First-principles data

Tl2O2F (C2/m, no. 12) / r2SCAN+rVV10 / formation enthalpy -1.1 eV atom⁻¹
tetragonal LiMnO2 (I41/amd, no. 141) / r2SCAN+U / formation enthalpy -2.2 eV atom⁻¹ [experiment: formation enthalpy -836.3 kJ/mol]
LiCuNbBr7 (C2, no. 5) / r2SCAN+rVV10 / formation enthalpy -1.0 eV atom⁻¹
MnBe2B2 (I4/mmm, no. 139) / r2SCAN / formation enthalpy -0.2 eV atom⁻¹